Simulation summary

formula, symmetry, system, functional, result, experiment
Rb₂AgBiF₆, "Fm-3m, no. 225", on the lattice of Rb2AgYF6, DFT (r2SCAN), median of the energy distribution of optical transitions 9.467 eV, -
Hf₃Ge₂, "P4/mbm, no. 127", +4.5% shear strain between [001] and [110], rev-vdW-DF2, theoretical bandgap energy 0.0 eV, "unstrained Hf3Ge2 (P4/mbm): band gap = 0 eV (metallic, no gap)"
CO2-III, Cmce, -, r²SCAN+D3(BJ), compression modulus 10 GPa, CO2 (Pa-3): bulk modulus = 8 GPa (from measured speeds of sound)
MnCo₄Pd, "P2/m, no. 10", -, N12, magnetic moment per atom 1.7 Bohr magnetons per atom, -